Simulation summary

When LiNbO3 (R3c) is measured, the smallest direct gap is 3.9 eV (single crystal, 298 K, direct transition). vdW-DF-cx gives trigonal lithium niobate (initial space group R3c) a theoretical minimum direct energy gap of 3.383 eV. Experiment gives unstrained PbF2 (cubic, Fm-3m) a band gap of 5.0 eV. GGA-PBEsol predicts that β-lead fluoride (+2.4% biaxial strain parallel to (001), zero out-of-plane strain) has a theoretical minimum direct energy gap of 4.430 eV. Experimentally, Ba0.5Sr0.5TiO3 (alloy, Pm-3m) has a smallest direct gap of 3.96 eV (film, optical transmittance). MS2 predicts that ordered Ba$_{0.5}$Sr$_{0.5}$TiO$_3$ in No. 123 has a theoretical minimum direct energy gap of 2.400 eV. HSE predicts that ordered W$_{0.25}$Mo$_{0.75}$O$_3$ in No. 6 (uniaxial strain ∥ [100]: -1%) has a theoretical minimum direct energy gap of 3.351 eV. GGA-PBEsol predicts that SnWO$_5$ in No. 9 (pressurized to 2 GPa) has a theoretical minimum direct energy gap of 1.543 eV. DFT-LDA gives BaPbSn$_2$O$_6$ in No. 123 a theoretical minimum direct energy gap of 1.692 eV. TPSS gives tantalum(V) nitride in No. 63 (biaxial ε$_∥$ = -3.6%, (001) plane) a theoretical minimum direct energy gap of 1.551 eV. DFT-LDA predicts that a free-standing 2D crystal of ordered InTe$_{0.5}$Se$_{0.25}$S$_{0.25}$ (-1.5% uniaxial strain along the shortest lattice vector) has a theoretical minimum direct energy gap of 0.776 eV. GW (G0W0@PBE) predicts that ordered GeS$_{0.25}$Se$_{0.75}$ in No. 6 (uniaxial strain ∥ [100]: +2%) has a theoretical minimum direct energy gap of 1.345 eV. HSE06@PBE gives Ge$_3$Cl$_8$ in No. 14 (uniaxial strain ∥ [010]: -1.6%) a theoretical minimum direct energy gap of 2.504 eV. GGA-PBE predicts that ZnGePAs in No. 24 has a theoretical minimum direct energy gap of 0.552 eV. GGA-PBE predicts that AuAlSSe in No. 9 has a theoretical minimum direct energy gap of 1.910 eV.